Calculated properties

| Crystal | Space group | Method | Remark | Volume [A^3/atom] | observed |
|---|---|---|---|---|---|
| Cs2CuNbS4 | Fddd | HSE | - | 32 | - |
| Co4Hf2SiGe3 | Amm2 | r²SCAN | - | 14 | - |
| Zn-Al compound Zn₃Al₅ | R-3m | GGA-PBEsol | - | 16 | - |
| La-In-Ga compound La₃InGa | Fmmm | r²SCAN | - | 30 | - |
| InBiTe | Pnma | SevenNet-0 (machine-learned potential) | - | 38 | - |
| MgCdZnS₃ (magnesium cadmium zinc sulfide) | Imm2 | HSE | - | 23 | - |
| Ca-Au-Ga compound CaAu₅Ga | I-4m2 | GGA-PBEsol | - | 19 | - |
| Sr-Au-Bi compound Sr₂Au₂Bi | P4/mbm | r²SCAN+SOC | - | 29 | - |
| Ba₃Be₃AsP₂H₃ | R3 | r²SCAN | - | 18 | - |
| ZrTi3Fe2As3 | Amm2 | r²SCAN | - | 15 | - |
| Mo-Pd compound MoPd₅ | P-62m | EAM (force field) | - | 15 | - |
| RuCo₄Al₂Si₃ (ruthenium cobalt aluminum silicide) | Amm2 | GGA-PBEsol | - | 11 | - |
| Mg₂NiBr₆ (magnesium nickel bromide) | C2/m | r²SCAN+D3(BJ) | - | 26 | - |
| CaCuAuSiSe₄ | C2 | PBEsol+D3(BJ) | doubtful: it relaxed to a cell whose proportions differ from the given one's by over 8% | 21 | - |
| Si₄CSn₂Ge | Cm | r²SCAN | - | 21 | - |
| ZnIn2S4 | P-42m | r²SCAN | - | 24 | ZnIn2S4 (R3m): volume = 22.65 Å³/atom (diffraction) |
| Ti₃B₃N | Cmcm | GGA-PBEsol | - | 9 | - |
| Ru2PtNiSi4 | Amm2 | N12 | - | 13 | - |
| V-W-Cr compound V₂WCr₃ | Cmmm | MACE-MPA-0 (machine-learned potential) | - | 13 | - |
| Ca-Ag-Zn compound Ca₅Ag₄Zn | P4/mmm | r²SCAN+D4 | - | 25 | - |
| Ta₂WB₂ (tantalum tungsten boride) | P4/mbm | r²SCAN+SOC | - | 12 | - |
| Ti₂Pd₂AlSb (titanium palladium aluminum antimonide) | I-42d | MACE-MPA-0 (machine-learned potential) | - | 19 | - |
| ZrIr | Cmcm | r²SCAN | - | 18 | ZrIr (Pm-3m): volume = 18.26 Å³/atom (diffraction) |
| Al-In compound Al₅In₃ | Amm2 | GGA-PBEsol | - | 21 | - |